Computed values

Q: What does DFT-r2SCAN give for Au6AgSb (Fmmm, #69)?
A: The volume is 18.4 Å³/atom.

Q: What does DFT-r2SCAN give for AuPd2Sb (P4/mmm, #123)?
A: The volume is 17.5 Å³/atom.

Task: estimate the DFT-r2SCAN result for Mo3VTi (Cmcm, #63).
Answer: volume 15.1 Å³/atom

Task: estimate the DFT-r2SCAN result for Am2AuP2O (C2/m).
Answer: volume 19.8 Å³/atom

Q: What does r²SCAN+rVV10 give for Bi2PbS4 (Pnma, #62)?
A: The volume is 25.0 Å³/atom.
Experimentally, Bi2PbS4 (Pnma) has a volume of 25.03 Å³/atom (diffraction).

Task: estimate the DFT-r2SCAN result for K3PO4·7H2O (P21, #4).
Answer: volume 10.0 Å³/atom
Measurements on it find a volume of 10.09 Å³/atom (100 K, diffraction).

Task: estimate the r²SCAN+rVV10 result for La6Sb3Te2Se (C2/m).
Answer: volume 33.4 Å³/atom

Q: What does DFT-r2SCAN give for ZnCuZrHf (F-43m, #216)?
A: The volume is 17.6 Å³/atom.

Task: estimate the DFT-r2SCAN result for InPt2Ti2 (P4/mbm, #127).
Answer: volume 17.1 Å³/atom

Task: estimate the r²SCAN+rVV10 result for ordered SnI1.5Br0.5 (P-3m1, #164).
Answer: volume 39.2 Å³/atom

Q: What does r²SCAN+rVV10 give for SnBa2SbTe5 (Cmc21, #36)?
A: The volume is 36.8 Å³/atom.

Task: estimate the DFT-r2SCAN result for Sn2PtLa (Cmcm, #63).
Answer: volume 24.9 Å³/atom

Task: estimate the DFT-r2SCAN result for SrAl (Pmmn).
Answer: volume 30.3 Å³/atom

Task: estimate the r²SCAN+rVV10 result for Ba12Pd5Au (C2/m).
Answer: volume 45.6 Å³/atom

Task: estimate the DFT-r2SCAN result for Ag4Mg7Sr3 (C2/m, #12).
Answer: volume 25.6 Å³/atom

Q: What does DFT-r2SCAN give for Rh2O3(II)-type gallia?
A: The volume is 9.4 Å³/atom.
When Ga2O3 (C2/m) is measured, the volume is 10.44 Å³/atom (273 K, diffraction).

Q: What does DFT-r2SCAN give for Cu3Ti4Y2N3 (C2/c, #15)?
A: The volume is 13.7 Å³/atom.

Task: estimate the DFT-r2SCAN result for Zn2La2Ge (C2/m, #12).
Answer: volume 23.8 Å³/atom

Q: What does DFT-r2SCAN give for CaSc2HfO6 (R3)?
A: The volume is 12.4 Å³/atom.

Task: estimate the DFT-r2SCAN result for CrCmOTe2 (C2/m, #12).
Answer: volume 21.8 Å³/atom

Q: What does DFT-r2SCAN give for ZrTi2NiPd3As4 (Pm)?
A: The volume is 16.6 Å³/atom.

Q: What does DFT-r2SCAN give for CsOH·2H2O (Pca21)?
A: The volume is 11.2 Å³/atom.
In the lab, it shows a volume of 11.31 Å³/atom (diffraction).

Q: What does DFT-r2SCAN give for In3AuPd2Y3 (P-62m, #189)?
A: The volume is 22.1 Å³/atom.

Q: What does DFT-r2SCAN give for BiInCu (F-43m, #216)?
A: The volume is 23.7 Å³/atom.